DFT results

crystal, symmetry, case, functional, result, observed
Tc2HfSb, Fm-3m, element: Sb, "PBEsol, harmonic", "lowest optical phonon at Γ (negative if imaginary) by PBEsol 160 cm⁻¹; highest phonon at Γ without the LO shift by PBEsol 192 cm⁻¹; lowest phonon among the waves that double the cell (negative if imaginary) by PBEsol 103 cm⁻¹; most imaginary phonon (negative, or 0 if there is none) by PBEsol 0 cm⁻¹; top of the phonon spectrum by PBEsol 224 cm⁻¹; mean phonon frequency by PBEsol 163 cm⁻¹", -
La2Be2O5 (BEL), C2/c, -, "PBEsol, harmonic", "lowest optical phonon at Γ (negative if imaginary) by PBEsol 50 cm⁻¹; highest phonon at Γ without the LO shift by PBEsol 818 cm⁻¹; lowest phonon among the waves that double the cell (negative if imaginary) by PBEsol 29 cm⁻¹; most imaginary phonon (negative, or 0 if there is none) by PBEsol 0 cm⁻¹; top of the phonon spectrum by PBEsol 899 cm⁻¹; mean phonon frequency by PBEsol 402 cm⁻¹", -
Sr3Ru(CN)4, Cm, -, "PBEsol, harmonic", "lowest optical phonon at Γ (negative if imaginary) by PBEsol 52 cm⁻¹; highest phonon at Γ without the LO shift by PBEsol 1860 cm⁻¹; lowest phonon among the waves that double the cell (negative if imaginary) by PBEsol -47 cm⁻¹; most imaginary phonon (negative, or 0 if there is none) by PBEsol -47 cm⁻¹; top of the phonon spectrum by PBEsol 1895 cm⁻¹", -
TaN (tantalum(III) nitride), P63/mmc, -, "PBEsol, harmonic", "lowest optical phonon at Γ (negative if imaginary) by PBEsol 122 cm⁻¹; highest phonon at Γ without the LO shift by PBEsol 674 cm⁻¹; lowest phonon among the waves that double the cell (negative if imaginary) by PBEsol 99 cm⁻¹; most imaginary phonon (negative, or 0 if there is none) by PBEsol 0 cm⁻¹; top of the phonon spectrum by PBEsol 674 cm⁻¹; mean phonon frequency by PBEsol 369 cm⁻¹", -
OsPaPO, P4/nmm, -, "PBEsol, harmonic", "lowest optical phonon at Γ (negative if imaginary) by PBEsol 81 cm⁻¹; highest phonon at Γ without the LO shift by PBEsol 411 cm⁻¹; lowest phonon among the waves that double the cell (negative if imaginary) by PBEsol -40 cm⁻¹; most imaginary phonon (negative, or 0 if there is none) by PBEsol -40 cm⁻¹; top of the phonon spectrum by PBEsol 450 cm⁻¹", -
TiNiSi-type SnPtLa, -, element: Sn, "PBEsol, harmonic", "lowest optical phonon at Γ (negative if imaginary) by PBEsol 57 cm⁻¹; highest phonon at Γ without the LO shift by PBEsol 177 cm⁻¹; lowest phonon among the waves that double the cell (negative if imaginary) by PBEsol 37 cm⁻¹; most imaginary phonon (negative, or 0 if there is none) by PBEsol 0 cm⁻¹; top of the phonon spectrum by PBEsol 178 cm⁻¹; mean phonon frequency by PBEsol 103 cm⁻¹", -
HgThAsP, P3m1, -, "PBEsol, harmonic", "lowest optical phonon at Γ (negative if imaginary) by PBEsol 45 cm⁻¹; highest phonon at Γ without the LO shift by PBEsol 307 cm⁻¹; lowest phonon among the waves that double the cell (negative if imaginary) by PBEsol 11 cm⁻¹; most imaginary phonon (negative, or 0 if there is none) by PBEsol 0 cm⁻¹; top of the phonon spectrum by PBEsol 328 cm⁻¹; mean phonon frequency by PBEsol 137 cm⁻¹", -
GaAuHf, P-6m2, element: Au, "PBEsol, harmonic", "lowest optical phonon at Γ (negative if imaginary) by PBEsol 84 cm⁻¹; highest phonon at Γ without the LO shift by PBEsol 228 cm⁻¹; lowest phonon among the waves that double the cell (negative if imaginary) by PBEsol 54 cm⁻¹; most imaginary phonon (negative, or 0 if there is none) by PBEsol 0 cm⁻¹; top of the phonon spectrum by PBEsol 241 cm⁻¹; mean phonon frequency by PBEsol 131 cm⁻¹", -
Ir2SrAs2, I4/mmm, -, "PBEsol, harmonic", "lowest optical phonon at Γ (negative if imaginary) by PBEsol 89 cm⁻¹; highest phonon at Γ without the LO shift by PBEsol 263 cm⁻¹; lowest phonon among the waves that double the cell (negative if imaginary) by PBEsol -19 cm⁻¹; most imaginary phonon (negative, or 0 if there is none) by PBEsol -19 cm⁻¹; top of the phonon spectrum by PBEsol 263 cm⁻¹", -
ZrN, Pm-3m, -, "PBEsol, harmonic", "lowest optical phonon at Γ (negative if imaginary) by PBEsol 276 cm⁻¹; highest phonon at Γ without the LO shift by PBEsol 276 cm⁻¹; lowest phonon among the waves that double the cell (negative if imaginary) by PBEsol -82 cm⁻¹; most imaginary phonon (negative, or 0 if there is none) by PBEsol -82 cm⁻¹; top of the phonon spectrum by PBEsol 543 cm⁻¹", -
AlLa3, Pm-3m, -, "PBEsol, harmonic", "lowest optical phonon at Γ (negative if imaginary) by PBEsol 42 cm⁻¹; highest phonon at Γ without the LO shift by PBEsol 158 cm⁻¹; lowest phonon among the waves that double the cell (negative if imaginary) by PBEsol 36 cm⁻¹; most imaginary phonon (negative, or 0 if there is none) by PBEsol 0 cm⁻¹; top of the phonon spectrum by PBEsol 191 cm⁻¹; mean phonon frequency by PBEsol 92 cm⁻¹", -
HT-lithium cobalt dioxide, -, -, "PBEsol, harmonic", "lowest optical phonon at Γ (negative if imaginary) by PBEsol 239 cm⁻¹; highest phonon at Γ without the LO shift by PBEsol 585 cm⁻¹; lowest phonon among the waves that double the cell (negative if imaginary) by PBEsol 84 cm⁻¹; most imaginary phonon (negative, or 0 if there is none) by PBEsol 0 cm⁻¹; top of the phonon spectrum by PBEsol 624 cm⁻¹; mean phonon frequency by PBEsol 410 cm⁻¹", "highest zone-centre phonon 595 cm⁻¹ (rhombohedral layered, Raman spectroscopy)"
HfLiKTe3, Cmcm, -, "PBEsol, harmonic", "lowest optical phonon at Γ (negative if imaginary) by PBEsol 29 cm⁻¹; highest phonon at Γ without the LO shift by PBEsol 384 cm⁻¹; lowest phonon among the waves that double the cell (negative if imaginary) by PBEsol 16 cm⁻¹; most imaginary phonon (negative, or 0 if there is none) by PBEsol 0 cm⁻¹; top of the phonon spectrum by PBEsol 387 cm⁻¹; mean phonon frequency by PBEsol 137 cm⁻¹", -
LiMn2FeO6, R3, -, "PBEsol, harmonic", "lowest optical phonon at Γ (negative if imaginary) by PBEsol 221 cm⁻¹; highest phonon at Γ without the LO shift by PBEsol 664 cm⁻¹; lowest phonon among the waves that double the cell (negative if imaginary) by PBEsol 97 cm⁻¹; most imaginary phonon (negative, or 0 if there is none) by PBEsol 0 cm⁻¹; top of the phonon spectrum by PBEsol 665 cm⁻¹; mean phonon frequency by PBEsol 395 cm⁻¹", -
CrP2 (chromium diphosphide), Cmc21, -, "PBEsol, harmonic", "lowest optical phonon at Γ (negative if imaginary) by PBEsol 241 cm⁻¹; highest phonon at Γ without the LO shift by PBEsol 539 cm⁻¹; lowest phonon among the waves that double the cell (negative if imaginary) by PBEsol 142 cm⁻¹; most imaginary phonon (negative, or 0 if there is none) by PBEsol 0 cm⁻¹; top of the phonon spectrum by PBEsol 549 cm⁻¹; mean phonon frequency by PBEsol 329 cm⁻¹", -
CsCl-type ZnRh, -, element: Zn, "PBEsol, harmonic", "lowest optical phonon at Γ (negative if imaginary) by PBEsol 234 cm⁻¹; highest phonon at Γ without the LO shift by PBEsol 234 cm⁻¹; lowest phonon among the waves that double the cell (negative if imaginary) by PBEsol 60 cm⁻¹; most imaginary phonon (negative, or 0 if there is none) by PBEsol 0 cm⁻¹; top of the phonon spectrum by PBEsol 261 cm⁻¹; mean phonon frequency by PBEsol 171 cm⁻¹", -
SnPd2Mg, Fm-3m, -, "PBEsol, harmonic", "lowest optical phonon at Γ (negative if imaginary) by PBEsol 98 cm⁻¹; highest phonon at Γ without the LO shift by PBEsol 248 cm⁻¹; lowest phonon among the waves that double the cell (negative if imaginary) by PBEsol 55 cm⁻¹; most imaginary phonon (negative, or 0 if there is none) by PBEsol 0 cm⁻¹; top of the phonon spectrum by PBEsol 261 cm⁻¹; mean phonon frequency by PBEsol 138 cm⁻¹", -
AlKSi2O6, P21, -, "PBEsol, harmonic", "lowest optical phonon at Γ (negative if imaginary) by PBEsol 66 cm⁻¹; highest phonon at Γ without the LO shift by PBEsol 1120 cm⁻¹; lowest phonon among the waves that double the cell (negative if imaginary) by PBEsol 10 cm⁻¹; most imaginary phonon (negative, or 0 if there is none) by PBEsol 0 cm⁻¹; top of the phonon spectrum by PBEsol 1160 cm⁻¹; mean phonon frequency by PBEsol 474 cm⁻¹", -
filled skutterudite Os4CaSb12, -, element: Ca, "PBEsol, harmonic", "lowest optical phonon at Γ (negative if imaginary) by PBEsol 28 cm⁻¹; highest phonon at Γ without the LO shift by PBEsol 205 cm⁻¹; lowest phonon among the waves that double the cell (negative if imaginary) by PBEsol 27 cm⁻¹; most imaginary phonon (negative, or 0 if there is none) by PBEsol 0 cm⁻¹; top of the phonon spectrum by PBEsol 216 cm⁻¹; mean phonon frequency by PBEsol 128 cm⁻¹", -
Tl2PdNa, P4/mmm, -, "PBEsol, harmonic", lowest optical phonon at Γ (negative if imaginary) by PBEsol 52 cm⁻¹; highest phonon at Γ without the LO shift by PBEsol 145 cm⁻¹; lowest phonon among the waves that double the cell (negative if imaginary) by PBEsol -11 cm⁻¹; top of the phonon spectrum by PBEsol 173 cm⁻¹, -
SrHg3Bi, I4mm, -, "PBEsol, harmonic", "lowest optical phonon at Γ (negative if imaginary) by PBEsol -16 cm⁻¹; highest phonon at Γ without the LO shift by PBEsol 121 cm⁻¹; lowest phonon among the waves that double the cell (negative if imaginary) by PBEsol -17 cm⁻¹; most imaginary phonon (negative, or 0 if there is none) by PBEsol -17 cm⁻¹; top of the phonon spectrum by PBEsol 133 cm⁻¹", -
InPt, P6/mmm, -, "PBEsol, harmonic", "lowest optical phonon at Γ (negative if imaginary) by PBEsol 51 cm⁻¹; highest phonon at Γ without the LO shift by PBEsol 197 cm⁻¹; lowest phonon among the waves that double the cell (negative if imaginary) by PBEsol 41 cm⁻¹; most imaginary phonon (negative, or 0 if there is none) by PBEsol 0 cm⁻¹; top of the phonon spectrum by PBEsol 223 cm⁻¹; mean phonon frequency by PBEsol 114 cm⁻¹", -
CaN2, I4/mmm, -, "PBEsol, harmonic", "lowest optical phonon at Γ (negative if imaginary) by PBEsol 275 cm⁻¹; highest phonon at Γ without the LO shift by PBEsol 1560 cm⁻¹; lowest phonon among the waves that double the cell (negative if imaginary) by PBEsol 79 cm⁻¹; most imaginary phonon (negative, or 0 if there is none) by PBEsol 0 cm⁻¹; top of the phonon spectrum by PBEsol 1560 cm⁻¹; mean phonon frequency by PBEsol 380 cm⁻¹", -
BaTl2In2, I4/mmm, element: Ba, "PBEsol, harmonic", "lowest optical phonon at Γ (negative if imaginary) by PBEsol 25 cm⁻¹; highest phonon at Γ without the LO shift by PBEsol 157 cm⁻¹; lowest phonon among the waves that double the cell (negative if imaginary) by PBEsol 22 cm⁻¹; most imaginary phonon (negative, or 0 if there is none) by PBEsol 0 cm⁻¹; top of the phonon spectrum by PBEsol 163 cm⁻¹; mean phonon frequency by PBEsol 73 cm⁻¹", -